crystal & space group & method & result & expt. \\
\hline
layered hexagonal MoMgN$_2$ & - & r2SCAN meta-GGA & cell volume per atom 9.6 Å³/atom & volume = 9.68 Å³/atom (298 K, diffraction) \\
BiAgOSe & P4/nmm & DFT (PBEsol) & electron band mass 0.15 m_0 & - \\